Crystal & Space group & Case & Theory & Remark & Result & measured \\
\hline
LiGaSe2 & I-42d & - & SOGGA & - & m$_h$* (harmonic average over directions) 0.430 m_0 & - \\
RbCdYBr6 & P312 & - & DFT (PBEsol) & - & second-order elastic constant C$_{33}$ 10.16 GPa; second-order elastic constant C$_{44}$ 5.09 GPa; ν$_H$ 0.332; aggregate compressional wave velocity V$_P$ 2.188 km/s; polycrystalline shear wave velocity 1.097 km/s; elastic Debye temperature θ$_D$ 109.8 K & - \\
Y$_2$CuZnBi$_2$O$_2$ & #115 & - & DFT (PBEsol) & - & average volume per atom 19.4 A^3/atom & - \\
IrAgCu3 & Cm & +3.6% biaxial strain in the (001) plane & PET-OMAD-S (machine-learned potential) & - & lowest Γ-point phonon frequency excluding acoustic modes (imaginary reported as negative) 51.32 cm^-1 & - \\
LiInS2 & P-4m2 & - & PET-OMat-S (machine-learned potential) & without LO-TO splitting & maximum zone-center phonon frequency (no LO-TO splitting) 350 cm^-1 & LiInS2 (Pna21): highest zone-centre phonon 400.4 cm⁻¹ (single crystal, polarized infrared reflectivity fit) \\
CaTiSnO$_5$ & #15 & - & DFT (PBEsol) & - & E$_{form}$ -2.51 eV atom⁻¹ & - \\
ScHfTi$_2$N$_4$ & #10 & - & hybrid DFT (HSE06) & doubtful: it includes the strain energy of another functional's geometry & E$_{form}$ -1.88 eV atom⁻¹ & - \\
Cs$_2$AcLaSe$_4$ & #10 & - & SevenNet-l3i5 (machine-learned potential) & - & lowest Γ-point phonon frequency excluding acoustic modes (imaginary reported as negative) 31.01 cm^-1 & - \\
Pb2TeBr2 & R-3m & - & r2SCAN+rVV10 & - & m$_h$* (harmonic average over directions) 0.709 m_0 & - \\
NaLiTe & #216 & - & DFT (PBEsol) & - & computed bandgap 2.43 eV & - \\
V9Ti2Re & Cmmm & +2% biaxial strain in the (010) plane & DFT (PBEsol) & - & computed bandgap 0.00 eV & - \\
Hg$_3$Zn$_4$Se$_7$ & #146 & - & hybrid DFT (HSE06) & - & computed lowest direct bandgap 1.131 eV & - \\